Computed values

Within r2SCAN+U+rVV10, Ba₂CoO₃I [No. 26] is found to have a density of 5.55 g/cm³ and an energy above competing phases of 31 meV/atom. AgTiO2F [I4/mcm] was studied in r²SCAN, where its volume equals 11.5 Å³ per atom. Mn₂FeCl₆ [No. 136] was studied in PBE+U, where its volume equals 23.4 Å³ per atom. ZrTiN2I2 [Pmm2] was studied in r2SCAN+rVV10, where its volume equals 22.5 Å³ per atom. FeB₂O₃F₂ [No. 5] was studied in r2SCAN+U, where its volume equals 9.7 Å³ per atom. Within r²SCAN, Zr₂Ti₂O₇ [No. 2] is found to have an energy of formation of -3.38 eV per atom. La3SbSe2 [P63/mmc] was studied in r2SCAN+rVV10, where its density equals 6.35 g/cm³, its energy above competing phases equals 30 meV/atom, its cohesive energy equals 5.48 eV/atom and its states at Fermi level equals 0.29 per eV per atom. CsWCl5 [C2/m] was studied in r2SCAN+rVV10, where its density equals 4.29 g/cm³, its energy above competing phases equals 81 meV/atom and its cohesive energy equals 3.71 eV/atom. ordered In₁.₅Al₀.₅F₃ [No. 71] was studied in r²SCAN, where its volume equals 17.8 Å³ per atom. Within HSE06, CsLa₄Sb₃SeS [No. 160] is found to have a net moment of 0.00 μB per atom. Within r2SCAN+rVV10, calcium iridate [No. 63] (remark: the magnetic order is undecided) is found to have a largest atomic moment of 0.41 μB, a magnetisation of 0.00 T, a size of the spin polarisation at Fermi level of 0.0 % and a lead of parallel spins over the best other order of -3 meV per magnetic atom. In the lab, it shows a saturation moment per atom of 0.008 μB (polycrystal, 5 K, SQUID magnetometry). HoTa₃WC₅ [No. 186] was studied in PBE, where its density equals 13.50 g/cm³, its energy above competing phases equals 75 meV/atom and its states at Fermi level equals 0.26 per eV per atom. Ti5RuSb3 [P63/mcm] was studied in r²SCAN, where its volume equals 18.0 Å³ per atom. KMnVO₄ [No. 63] was studied in r2SCAN+U, where its lesser of the donor's d share of the valence edge and the acceptor's d share of the conduction edge equals 47 %. KSm₂AuO₅ [No. 127] (without spin polarization) was studied in PBE, where its energy of formation equals -2.21 eV per atom. Within r²SCAN, Mn2Be2Al [I4/mmm] is found to have a largest atomic moment of 3.35 μB, a magnetisation of 0.00 T, a size of the spin polarisation at Fermi level of 0.0 % and a lead of parallel spins over the best other order of -141 meV per magnetic atom.